{"formula": "willemite-II Si₃N₄", "sg": "I-43d, #220", "case": "+2.4% uniaxial strain along [111], other dimensions held", "xc": "GFN1-xTB (tight binding)", "me* [m_0]": 0.79, "measured": "Si3N4 (amorphous): electron mass = 0.5 m_e (film, approximate value)"}
{"formula": "3C-SiC", "case": "+0.75% biaxial strain in the (110) plane", "xc": "GW (G0W0 from PBE)", "calculated band gap [eV]": 2.07, "measured": "unstrained SiC (β, sphalerite, F-43m): band gap = 2.3 eV (298 K)"}
{"formula": "WMoS2Se2", "sg": "P3m1", "xc": "DFT-HSE06", "calculated Eg (direct) [eV]": 1.966, "measured": "WMoS2Se2 (alloy, P63/mmc): optical gap = 1.74 eV (nanostructure, UV-Vis absorbance)"}
{"formula": "Pb3ZrTi2O9", "sg": "Cm", "xc": "PBEsol0", "calculated band gap [eV]": 4.08}